First-principles data

2H-SiC, uniaxially strained by +2.4% along [1-100], zero transverse strain by PBE => computed band gap 2.3 eV; vs experiment: unstrained SiC (2H, P63mc): band gap = 3.2 eV
cubic PbTiO3 in Pm-3m, cell parameters taken from PbHfO3 by LDA => computed band gap 1.5 eV
anatase TiO2 in I41/amd, -1.6% biaxial strain in the (100) plane by r2SCAN => computed band gap 2.5 eV; vs experiment: unstrained TiO2 (anatase, I41/amd): band gap = 3.2 eV
In3GaTe4 in I-42m by HSEsol => computed band gap 0.0 eV
trigonal HfSi3C4 in P3m1, under 5 GPa pressure by HSE06@PBE => computed band gap 1.7 eV
tetragonal CsNbO3 in P4mm by r2SCAN => computed band gap 2.0 eV
CaPt2Cd in Fm-3m by LDA (VWN) => computed band gap 0.0 eV
YIr2Si2 in I4/mmm by PBEsol => computed band gap 0.0 eV; vs experiment: YIr2Si2 (P4/nmm): band gap = 0 eV (a metal, no gap)
w-BN by WC => computed band gap 5.1 eV; vs experiment: BN (hexagonal, P63/mmc): band gap = 5.96 eV
rhombohedral NaBiZr2O6 in R3, under 4 GPa pressure by HSEsol => computed band gap 4.1 eV
tetragonal Hf2ZrTiSe8 in P-42m by HSE03 => computed band gap 0.8 eV
rhombohedral Cs2Zn3ZrF12 in R-3m, +2.4% equibiaxial strain in (0001) by r2SCAN => computed band gap 4.4 eV